First-principles data

We ran HSE on AlIn2Ir3 [No. 123] (under biaxial strain of +3.6% in the (001) plane, other dimensions fixed) and found that its lowest optical-branch frequency at the BZ center (negative for an imaginary mode) is 49.74 cm^-1.

When InGaAl2N4 [I-4] (+1.5% biaxial strain in the (001) plane) is calculated with r²SCAN, the calculated bandgap energy is 2.45 eV.

When FeB [Cmcm] (+2.4% biaxial strain in the (001) plane, other dimensions held) is calculated with WC, the N(E) within ~0.2 eV of EF is 0.705 states/eV per atom, the average Fermi velocity is 3.018 10⁵ m/s, the spin polarization near EF is -45.74 % and the highest spin magnetic moment among all atomic sites is 1.677 Bohr magnetons. When unstrained FeB (Pnma) is measured, the ordered moment is 1.1 μB (for Fe, 4 K, magnetisation).

We ran r2SCAN+SOC on Zn3LaMg4 [No. 123] and found that its average volume per atom is 22.4 A^3/atom.